First-principles data

LaYSc2O6 in P4/mmm | r2SCAN | lattice parameter along the a axis: 4.026 Å | c lattice constant: 8.048 Å | volumetric mass density: 5.268 g cm⁻³ | average nearest-neighbour interatomic distance: 2.170 Å
VNbC2 in R-3m | r2SCAN | lattice parameter along the a axis: 3.068 Å | c lattice constant: 14.90 Å | volumetric mass density: 6.885 g cm⁻³ | average nearest-neighbour interatomic distance: 2.143 Å
AgInI2, sheet, uniaxial strain of +1.6% parallel to the shortest primitive vector | PBE | lattice parameter along the a axis: 4.667 Å | b-axis length: 9.308 Å | average nearest-neighbour interatomic distance: 2.956 Å | height difference Δz between the highest and lowest atoms: 5.361 Å | minimum distance from Ag to its nearest neighbors: 2.866 Å | maximum distance from Ag to its first-shell neighbors: 3.131 Å
In6Se7 in P21/m, -1.5% biaxial strain parallel to (100) | PBEsol | lattice parameter along the a axis: 9.518 Å | b-axis length: 4.008 Å | c lattice constant: 17.24 Å | volumetric mass density: 6.372 g cm⁻³ | average nearest-neighbour interatomic distance: 2.715 Å | minimum distance from Se to its nearest neighbors: 2.653 Å [measured: In6Se7 (P21/m): a = 9.433 Å (on the paper's own axes)]
α-tin(II) oxide in P4/nmm | rVV10 | lattice parameter along the a axis: 3.890 Å | c lattice constant: 4.947 Å | volumetric mass density: 5.975 g cm⁻³ | average nearest-neighbour interatomic distance: 2.267 Å | shortest interatomic distance involving Sn: 2.267 Å [measured: a = 3.802, c = 4.836 Å (litharge type (B10), 299 K), density 6.45 g/cm³ (given as specific gravity)]
potassium tetrachloridoferrate(III) in P21/c, non-spin-polarized | r2SCAN | lattice parameter along the a axis: 7.414 Å | b-axis length: 9.406 Å | c lattice constant: 11.37 Å | volumetric mass density: 2.422 g cm⁻³ | average nearest-neighbour interatomic distance: 2.294 Å
Cd4S3Te in P3m1 | PBEsol | lattice parameter along the a axis: 4.235 Å | c lattice constant: 13.88 Å | volumetric mass density: 5.186 g cm⁻³ | average nearest-neighbour interatomic distance: 2.557 Å | minimum distance from Cd to its nearest neighbors: 2.509 Å | maximum distance from Cd to its first-shell neighbors: 2.808 Å
magnesium germanium nitride in P3m1 | PBEsol | lattice parameter along the a axis: 3.209 Å | c lattice constant: 5.369 Å | volumetric mass density: 4.333 g cm⁻³ | average nearest-neighbour interatomic distance: 1.875 Å [measured: MgGeN2 (Pna21): density 4.41 g/cm³ (X-ray density, X-ray powder diffraction)]